Computed values

Hf2Au (I4/mmm) by PBEsol → lattice constant a 3.206 Å, unit-cell parameter c 11.52 Å, mass density 15.54 g/cm^3, average nearest-neighbour interatomic distance 2.935 Å; vs experimental value: a = 3.231, c = 11.606 Å (diffraction)
ZrMoN2 (P4/mmm), on the lattice of ZrTiN2 by MS2 → electronic DOS in a window of about ±0.2 eV centered on the Fermi energy 0.626 states/eV per atom, ⟨vF⟩ 5.075 10⁵ m/s
alpha-Ga2O3 (R-3c), -0.5% biaxial strain in the (11-20) plane by GFN1-xTB (tight binding) → strain energy 0.345 meV per atom, average of the two in-plane principal stresses (tension taken as positive) -1.088 GPa
CaHfTa2O8 (P2) by HSE06@PBE → computed energy band gap 6.0 eV
chalcopyrite ZnGeAs2 (I-42d) by SevenNet-l3i5 (machine-learned potential) → V/N 24 Å^3/atom; vs experimental value: volume = 22.40 Å³/atom (diffraction)
Fe5Rh4Cu (P4/m) by AM05 → magnetic moment per atom 1.9 Bohr magnetons per atom
InNbO4 (P-4m2) by PBEsol → V/N 11 Å^3/atom; vs experimental value: InNbO4 (P2/c): volume = 11.96 Å³/atom (diffraction)
In3N2P (P3m1) by PBEsol → mass density 6.062 g/cm^3, average nearest-neighbour interatomic distance 2.222 Å, lattice constant a 3.710 Å, unit-cell parameter c 18.54 Å, In-site bond distance averaged over the first neighbor shell 2.210 Å
W2MoN3 (P-6m2) by PBEsol → V/N 10 Å^3/atom
Mg5Zn2O7 (R-3m) by MACE-MPA-0 (machine-learned potential) → V/N 10 Å^3/atom
iridium(III) selenide (Ir2Se3) (Pbcn) by PBE0@PBE → computed lowest direct band-gap energy E_dir 1.490 eV
nickel (Ni) (Fm-3m) by r2SCAN → bulk modulus 216 GPa; vs experimental value: bulk modulus = 190 GPa (polycrystal, 300 K)